crystal  space group  method  volume [Å³ per atom]  experiment
AuPt  #123  GGA-PBEsol  16.0  -
PtIrSi2  #11  GGA-PBEsol  14.5  -
Cu  Fm-3m  GGA-PBEsol  11.4  volume 11.83 Å³/atom (diffraction)
Zr2N2O  #8  MACE-MPA-0+D3(BJ) (machine-learned potential)  12.3  -
Ta4HfC5  #12  GGA-PBEsol  11.2  -
MoGeSi  #43  PET-MAD-S 1.6 (machine-learned potential)  14.1  -
ordered Na2Se0.5S2.5  #8  r²SCAN  21.6  -
Al4Ga3ScN8  #166  PET-OMat-S (machine-learned potential)  9.3  -
AlBNAs  P-6m2  PBE+D3(BJ)  14.9  -
AlGa2PAs2  #44  GGA-PBEsol  21.9  -
TiGeO4  #186  PET-OMat-S (machine-learned potential)  23.1  -
Pb5SnSe6  C2/m  GGA-PBEsol  27.9  -